Task: estimate the PBEsol result for AuGaTe2 (R3m).
Answer: average volume per atom 30.1 Å³ per atom

Task: estimate the PET-OMat-S (machine-learned potential) result for CaAg3 (Pm-3m).
Answer: average volume per atom 21.4 Å³ per atom

Task: estimate the RPBE result for zincblende AlAs.
Answer: average volume per atom 24.0 Å³ per atom
When AlAs (F-43m) is measured, the volume is 22.67 Å³/atom (diffraction).

Task: estimate the PBE result for NbMnP2 (P-3m1, trigonal).
Answer: average volume per atom 14.5 Å³ per atom

Q: What does MACE-MPA-0+D3(BJ) (machine-learned potential) give for ordered Ge0.5Sn0.5O2 (Pmn21, orthorhombic)?
A: The average volume per atom is 11.0 Å³ per atom.

Task: estimate the SevenNet-0 (machine-learned potential) result for YNbO4 (P2/c).
Answer: average volume per atom 12.7 Å³ per atom
In experiments on YNbO4 (C2/c), the volume is 12.22 Å³/atom (diffraction).

Q: What does PBE give for NiVSi (F-43m, cubic)?
A: The average volume per atom is 13.7 Å³ per atom.

Q: What does MACE-MPA-0 (machine-learned potential) give for MoMnO4 (P2/c, monoclinic) (remark: not the ground state)?
A: The average volume per atom is 12.1 Å³ per atom.
As measured, MoMnO4 (C2/m) has a volume of 14.23 Å³/atom (diffraction).

Task: estimate the revPBE result for Ga12IrCo3 (Amm2, orthorhombic).
Answer: average volume per atom 17.0 Å³ per atom

Task: estimate the PET-OMat-S (machine-learned potential) result for Sn4Tl2AgCuP8 (C2, monoclinic).
Answer: average volume per atom 25.4 Å³ per atom

Q: What does PBE+D3(BJ) give for SnHfW2S8 (Pmm2, orthorhombic)?
A: The average volume per atom is 19.8 Å³ per atom.

Q: What does SevenNet-l3i5 (machine-learned potential) give for ZrSnSi2O8 (Immm)?
A: The average volume per atom is 10.4 Å³ per atom.